First-principles data

Q: What does r2SCAN+U+rVV10 give for MoOCl2 (space group C2/m)?
A: The cell volume per atom is 20 Å3/atom.

Q: What does PBEsol, at 300 K with vibrations, on the crystal relaxed again in that give for ceria (CeO2) (space group Fm-3m)?
A: The cell volume per atom is 13 Å3/atom.
In experiments on it, the volume is 13.19 Å³/atom (295 K, diffraction).

Task: estimate the RPBE result for monoclinic LaVO4.
Answer: cell volume per atom 15 Å3/atom
In the lab, it shows a volume of 13.90 Å³/atom (293 K, diffraction).

Task: estimate the r2SCANh result for LiNb3O8 (space group P2_1/c).
Answer: cell volume per atom 11 Å3/atom
Experiment gives LiNb3O8 (P21/c) a volume of 11.40 Å³/atom (diffraction).